First-principles data

Compound & Symmetry & System & Functional & Result & expt. \\
\hline
BaZrF6 & Fm-3m & -2.25% biaxial strain in the (110) plane & DFT-HSE06 & photon energy at which the absorption coefficient reaches 10 μm⁻¹ 9.732 eV; reflectance R at λ = 589 nm 2.149 %; refractive index at a wavelength of 589 nm 1.343; extinction coefficient k at 589 nm 0.000; refractive index at a wavelength of 193 nm 1.416; extinction coefficient k at 193 nm 0.000 & - \\
TiAu4 & I4/m & - & DFT-PBEsol & electronic density of states near the Fermi level (within about 0.2 eV) 0.690 states/eV per atom & - \\
WSe2 & P-6m2 & at 2 GPa & evGW@r2SCAN & computed energy gap 1.79 eV & WSe2 (P-6m2): optical gap 1.74 eV (film, 1 layer, 0 K, photoluminescence of the neutral exciton) \\
AuPbBi & P3m1 & (0001) in-plane biaxial strain of +1% & DFT-r2SCAN & unit-cell edge length a 4.526 angstrom; cell parameter along the c axis 5.039 angstrom; D_calc 11.39 g/cm³; mean nearest-neighbor separation 2.869 angstrom; shortest Au–X distance (X in the first shell) 2.832 angstrom; maximum first-shell bond length around gold 2.944 angstrom & - \\